Compound, Symmetry, System, measured, Theory, Remark, Result
CaLiSn, "I4/mmm, tetragonal", -, -, r²SCAN, -, softest optical mode frequency at q = 0 (negative if unstable) 67.66 cm⁻¹
barium azide, "Fddd, orthorhombic", -, -, GGA-PBEsol, -, softest optical mode frequency at q = 0 (negative if unstable) 51.00 cm⁻¹; mean high-frequency relative permittivity 3.067; directionally averaged long-wavelength refractive index 1.751
La₃P₂S, "Immm, orthorhombic", -, -, MACE-MPA-0 (machine-learned potential), without LO-TO splitting, top zone-centre optical mode 246 cm⁻¹
WMoRu₄Ir₂, "Amm2, orthorhombic", -, -, PET-OMAD-S (machine-learned potential), -, softest optical mode frequency at q = 0 (negative if unstable) 99.11 cm⁻¹
Zn₃Si, "Pmmm, orthorhombic", constrained to the Cu₃Si lattice, -, r²SCAN-L, -, computed electronic band gap 0.00 eV
silver lanthanum molybdate, "I4̄, tetragonal", at p = 10 GPa, -, MACE-MPA-0 (machine-learned potential), -, volume per atom 13.1 A^3/atom
AlRuPdIn, "F4̄3m, cubic", -, -, HISS+SOC, -, volume per atom 15.0 A^3/atom
TaTiHf₄Si₄, "P4/m, tetragonal", -, -, HSE, -, volume per atom 17.1 A^3/atom
Pb₂AlNbO₆, "Pmm2, orthorhombic", -, -, HSE, -, computed minimum direct band gap 2.969 eV
LaZn₄Si₃, "P4/mmm, tetragonal", -, -, AM05, -, DOS within ~0.2 eV of E_F 0.237 states/eV per atom
Ba₂CaF₆, "Immm, orthorhombic", -, -, optB88-vdW, -, CBM effective mass 0.50 m_0
Sc₃ZnAl₂, "P4/mmm, tetragonal", -1.5% (110) biaxial strain, -, HSE, -, DOS within ~0.2 eV of E_F 0.394 states/eV per atom; strain energy per atom 5.529 meV/atom; ⟨σ_∥⟩ (tension positive) -3.165 GPa
Fe₃Ni₄Ga, "P4/mmm, tetragonal", -, -, SevenNet-0 (machine-learned potential), -, C44 67.34 GPa; polycrystalline Poisson's ratio ν (Hill average) 0.375; polycrystalline longitudinal sound velocity 5.045 km/s; isotropic aggregate V_S 2.254 km/s; Debye temperature from elastic wave velocities 334.8 K
Nb₃Ir, "Pm3̄n, cubic", -, volume 16.89 Å³/atom (diffraction), DFT-LDA, -, volume per atom 16.4 A^3/atom
Hf₄AuC₂As, "P6̄m2, hexagonal", -, -, GGA-PBEsol, without LO-TO splitting, top zone-centre optical mode 552 cm⁻¹
KMgSb, P4/nmm, -, -, r²SCAN, -, softest optical mode frequency at q = 0 (negative if unstable) 79.40 cm⁻¹; average lattice thermal conductivity at 300 K 3.784 W m-1 K-1; lattice thermal conductivity perpendicular to the c axis at 300 K 4.899 W m-1 K-1; phonon thermal conductivity along the c-axis at 300 K 1.556 W m-1 K-1; average κ_L at 300 K (isotopically pure) 3.853 W m-1 K-1
TiFe₂Co₂Au, "Imm2, orthorhombic", +1% (001) biaxial strain, -, CHGNet 0.3.0 (machine-learned potential), -, volume per atom 13.0 A^3/atom
Ba₂LiCu, "P4/mmm, tetragonal", -, -, r²SCAN+D3(BJ), -, volume per atom 35.3 A^3/atom
Rh₂PdAuNi₄Ge₄, "I4mm, tetragonal", +1.6% (001) biaxial strain, -, v2-sregTM, -, computed electronic band gap 0.00 eV
MgO2, Pa-3, -1.5% uniaxial strain along [001], -, WC, -, strain energy per atom 1.452 meV/atom; tension-positive uniaxial stress -3.237 GPa
ordered Sn₀.₂₅Si₀.₇₅, "Cm, monoclinic", +3% (001) biaxial strain, -, GGA-PBEsol, without LO-TO splitting, top zone-centre optical mode 457 cm⁻¹
Al₅P₂AsN₂, "I4̄m2, tetragonal", at p = 6 GPa, -, DD-PBE0, -, computed minimum direct band gap 2.538 eV
LaNiZnGa, "R3m, rhombohedral", -, -, PET-OMat-S (machine-learned potential), -, volume per atom 20.0 A^3/atom
RbAlSi, "P6̄m2, hexagonal", -, -, AM05, without LO-TO splitting, top zone-centre optical mode 436 cm⁻¹